| Compound | Symmetry | System | Method | Remark | Result | experiment |
|---|---|---|---|---|---|---|
| monoclinic BiSb3S2Te4 | Cm, #8 | - | r2SCAN+D4 | - | theoretical largest spacing between adjacent energy levels near the Fermi level 0.853 eV; theoretical electronic gap between occupied and empty levels 0.853 eV | - |
| BaCuP | P63/mmc | - | DFT (r2SCAN) | - | lattice parameter a 4.192 Å; cell length c 9.194 Å | a = 4.239 Å (X-ray diffraction) |
| ScAl3O6 | R3 | neutral Al vacancy (site 1 of 3), 40-atom cell, from the pure elements | DFT (PBEsol) | - | defect formation energy 11.97 eV | - |
| CsErSe3S | Aem2 | - | DFT (PBEsol) | not the ground state | average distance between each S atom and its closest neighbour 2.266 Å | - |
| monoclinic ordered SnSe0.75S1.25 | Cm, #8 | ultrathin sheet, 1-layer-thick film | hybrid DFT (HSE06) | doubtful | ionization potential (IP) 6.85 eV | - |
| tetragonal Zr2CN | P4/nmm, #129 | - | DFT (PBEsol) | - | mean atomic volume 12.3 Å³ per atom | - |
| tetragonal Pd2CaP2 | I4/mmm, #139 | (1 0 0) face, d_slab = 8.2 Å | DFT (PBE) | doubtful | density of states within about 0.2 eV of the Fermi energy 0.362 states/eV per atom | - |
| CaSO4 | F-43m | (110) surface, 6.0 Å film | DFT (PBEsol) | - | electron affinity χ 2.18 eV | - |
| orthorhombic ordered GaAs0.8Sb0.2 | Imm2, #44 | (0 1 0) face, d_slab = 10.2 Å | PBE+D3 | doubtful: it includes the strain energy of another functional's geometry | E_surf 0.75 J/m² | - |
| monoclinic ordered W0.5Mo0.5Te2 | Cm, #8 | ultrathin sheet, 3-layer stack | DFT (r2SCAN) | - | theoretical energy gap 0.94 eV | - |
| SnPb3O4 | I4mm | sheet, 2 layers | r2SCAN+rVV10 | doubtful | electron affinity χ 3.33 eV | - |
| trigonal ordered Hg0.25Mg0.75S0.75Se0.25 | P3m1, #156 | (11-20) face, d_slab = 8.3 Å | DFT (PBE) | - | ionization potential (IP) 6.07 eV | - |
| trigonal ZnCuS2 | P3m1, #156 | (11-20) face, d_slab = 9.4 Å | DFT (r2SCAN) | - | workfunction 6.02 eV | - |
| orthorhombic nickel germanide | Pnma, #62 | - | DFT (LDA) | - | mean atomic volume 12.7 Å³ per atom | volume 13.40 Å³/atom (diffraction) |
| GeSi2 | P1 | - | DFT (PBEsol) | - | theoretical largest spacing between adjacent energy levels near the Fermi level 0.285 eV; theoretical electronic gap between occupied and empty levels 0.285 eV | - |
| monoclinic ordered W0.5Mo0.5Si2 | C2/m, #12 | (1 0 0) face, d_slab = 11.7 Å | DFT (PBE) | doubtful: it includes the strain energy of another functional's geometry | E_surf 2.48 J/m² | - |
| C15 Pt2Na | Fd-3m, #227 | neutral sodium vacancy defect, 24-atom supercell, Pt-rich conditions | DFT (r2SCAN) | - | defect formation energy 1.27 eV | - |
| CrCl3 | P3212 | neutral Cr vacancy (site 1 of 2), 24-atom cell | rev-vdW-DF2 | - | average nearest-neighbor outward relaxation at the defect site 0.077 Å; maximum displacement of a host atom from its unrelaxed position 0.160 Å | - |
| rutile hafnia | - | carbon at the oxygen position, substitution level 1/16 | hybrid DFT (HSE06) | - | theoretical electronic gap between occupied and empty levels 0.000 eV; net magnetic moment of the simulation cell (spin only) 2 Bohr magnetons; largest single-site spin moment (m_max) 0.775 Bohr magnetons | - |
| orthorhombic CoFeMn | Fmm2, #42 | - | DFT (PBEsol) | doubtful | density of states within about 0.2 eV of the Fermi energy 1.585 states/eV per atom; Fermi velocity averaged over the Fermi surface 2.345 10⁵ m/s; spin polarization near EF 7.76 % | - |
| alpha-CdSO4 | Pmn21 | (100) surface, 13.1 Å film | PBE+D3(BJ) | - | theoretical lowest direct bandgap 3.034 eV | - |
| monoclinic GeSi2O6 | C2, #5 | aluminum at the silicon position, 25% Al doping | DFT (PBEsol) | - | lattice parameter a 8.699 Å; cell length b 5.050 Å; cell length c 5.662 Å; average of the 4 shortest interatomic distances from the doping site 1.745 Å; ΔV/V (per-atom volumes) 5.969 % | - |
| GeSi2N4 | Pm | - | revTPSS | - | theoretical largest spacing between adjacent energy levels near the Fermi level 3.827 eV; theoretical electronic gap between occupied and empty levels 3.827 eV | - |
| orthorhombic NbTa2CN2 | Amm2, #38 | - | PET-MAD-S 1.6 (machine-learned potential) | - | bulk modulus B 271 GPa | - |